trigonal GaInN3Sc [P3m1, No. 156] by MACE-MPA-0 (machine-learned potential) -> elastic constant C44 74.72 GPa
tetragonal As2Cd [I4_122, No. 98] by r²SCAN -> elastic constant C44 33.00 GPa, Voigt-Reuss-Hill Poisson ratio ν_VRH 0.288
InGaSb2 [P3m1] by GGA-PBE (remark: doubtful) -> elastic constant C44 18.30 GPa, Voigt-Reuss-Hill Poisson ratio ν_VRH 0.261, empirically predicted hardness H_V 3.386 GPa, longitudinal sound speed in the polycrystalline material 3.604 km s⁻¹, S-wave velocity of the polycrystalline material 2.049 km s⁻¹, Θ_D (elastic) 210.8 K
In2GaAlSb4 [R3m] by MACE-MPA-0 (machine-learned potential) -> elastic constant C44 17.44 GPa, Voigt-Reuss-Hill Poisson ratio ν_VRH 0.299, empirically predicted hardness H_V 3.087 GPa, longitudinal sound speed in the polycrystalline material 3.728 km s⁻¹, S-wave velocity of the polycrystalline material 1.996 km s⁻¹, Θ_D (elastic) 207.1 K
Pt2CdSn [P-6m2] by PET-OMAD-S (machine-learned potential) -> elastic constant C44 53.66 GPa, Voigt-Reuss-Hill Poisson ratio ν_VRH 0.398
rhombohedral Br6GeZn [R3, No. 146] by PET-MAD-S 1.6+D3(BJ) (machine-learned potential) -> elastic constant C44 5.05 GPa, Voigt-Reuss-Hill Poisson ratio ν_VRH 0.271
rhombohedral As2Ga6InSb5 [R3m, No. 160] by PET-OMAD-S (machine-learned potential) -> elastic constant C44 23.13 GPa, Voigt-Reuss-Hill Poisson ratio ν_VRH 0.278, empirically predicted hardness H_V 4.008 GPa
hexagonal AgAsCa [P-62m, No. 189] by SevenNet-0 (machine-learned potential) -> elastic constant C44 22.26 GPa, Voigt-Reuss-Hill Poisson ratio ν_VRH 0.327, longitudinal sound speed in the polycrystalline material 3.818 km s⁻¹, S-wave velocity of the polycrystalline material 1.938 km s⁻¹, Θ_D (elastic) 230.9 K; vs observed: Debye temperature 278 K (single crystal, calorimetric, low-temperature Cp/T fit with T^3 and T^5 terms)
rhombohedral AlO3Sc [R32, No. 155] by SevenNet-l3i5+D3(BJ) (machine-learned potential) -> elastic constant C44 97.23 GPa
MgHgZnTe3 [P3m1] by PET-OMat-S (machine-learned potential) -> elastic constant C44 12.95 GPa, Voigt-Reuss-Hill Poisson ratio ν_VRH 0.325, longitudinal sound speed in the polycrystalline material 3.171 km s⁻¹, S-wave velocity of the polycrystalline material 1.616 km s⁻¹, Θ_D (elastic) 167.1 K
rhombohedral Li2Na2NbO12Ta3 [R3, No. 146] by MACE-MPA-0 (machine-learned potential) -> elastic constant C44 55.71 GPa, highest Gamma-point phonon wavenumber of the calculated cell 907.9 cm-1, mixing enthalpy with respect to R3 NaLiTa2O6 and R3 NaLiNb2O6 -0.481 meV/atom, Voigt-Reuss-Hill Poisson ratio ν_VRH 0.241, longitudinal sound speed in the polycrystalline material 5.443 km s⁻¹, S-wave velocity of the polycrystalline material 3.180 km s⁻¹
trigonal ordered W0.5Mo0.5N [P3m1, No. 156] by SevenNet-0 (machine-learned potential) -> elastic constant C44 4.38 GPa
rhombohedral BiSbSeTe2 [R3m, No. 160] by PET-OMAD-S+D3(BJ) (machine-learned potential) -> elastic constant C44 36.58 GPa
Ca3S2Se [P-6m2] by PET-OMat-S (machine-learned potential) -> elastic constant C44 28.66 GPa, Voigt-Reuss-Hill Poisson ratio ν_VRH 0.249, longitudinal sound speed in the polycrystalline material 5.670 km s⁻¹, S-wave velocity of the polycrystalline material 3.277 km s⁻¹, Θ_D (elastic) 372.6 K
rhombohedral AlInO3 [R3c, No. 161] by SevenNet-0 (machine-learned potential) -> elastic constant C44 71.95 GPa, Voigt-Reuss-Hill Poisson ratio ν_VRH 0.284, longitudinal sound speed in the polycrystalline material 6.722 km s⁻¹, S-wave velocity of the polycrystalline material 3.692 km s⁻¹, Θ_D (elastic) 558.5 K
trigonal PbSi2Sn [P3m1, No. 156] by PET-OMAD-S (machine-learned potential) -> elastic constant C44 22.61 GPa, highest Gamma-point phonon wavenumber of the calculated cell 319.8 cm-1, mixing enthalpy with respect to P3m1 SnSi3 and P3m1 SnPb3 150.1 meV/atom
In2GaAl2P5 [R3m] by SevenNet-0 (machine-learned potential) -> elastic constant C44 25.88 GPa
rhombohedral AsBe2P3Pb2 [R3m, No. 160] by PET-OMAD-S (machine-learned potential) -> elastic constant C44 26.02 GPa, highest Gamma-point phonon wavenumber of the calculated cell 499.3 cm-1
ScInAlN3 [P3m1] by PET-MAD-S 1.6 (machine-learned potential) -> elastic constant C44 123.5 GPa
tetragonal ordered Ga0.5Al0.5P [P-4m2, No. 115] by SevenNet-l3i5 (machine-learned potential) -> elastic constant C44 54.65 GPa, Voigt-Reuss-Hill Poisson ratio ν_VRH 0.285, longitudinal sound speed in the polycrystalline material 6.521 km s⁻¹, S-wave velocity of the polycrystalline material 3.578 km s⁻¹, Θ_D (elastic) 431.7 K
rhombohedral ordered In1.5Al0.5O3 [R3, No. 146] by SevenNet-l3i5 (machine-learned potential) -> elastic constant C44 66.83 GPa, highest Gamma-point phonon wavenumber of the calculated cell 614.0 cm-1, Voigt-Reuss-Hill Poisson ratio ν_VRH 0.310, longitudinal sound speed in the polycrystalline material 6.325 km s⁻¹, S-wave velocity of the polycrystalline material 3.322 km s⁻¹, Θ_D (elastic) 483.7 K
rhombohedral GaInO3 [R3c, No. 161] by GGA-PBEsol -> elastic constant C44 66.02 GPa, Voigt-Reuss-Hill Poisson ratio ν_VRH 0.312, longitudinal sound speed in the polycrystalline material 6.287 km s⁻¹, S-wave velocity of the polycrystalline material 3.285 km s⁻¹, Θ_D (elastic) 491.5 K
hexagonal ordered Ta0.5Nb0.5C [P-6m2, No. 187] by MACE-MPA-0 (machine-learned potential) -> elastic constant C44 138.9 GPa
Mg3Sn [P63/mmc] by PET-MAD-S 1.6 (machine-learned potential) -> elastic constant C44 13.23 GPa, Voigt-Reuss-Hill Poisson ratio ν_VRH 0.341, longitudinal sound speed in the polycrystalline material 4.412 km s⁻¹, S-wave velocity of the polycrystalline material 2.170 km s⁻¹, Θ_D (elastic) 257.8 K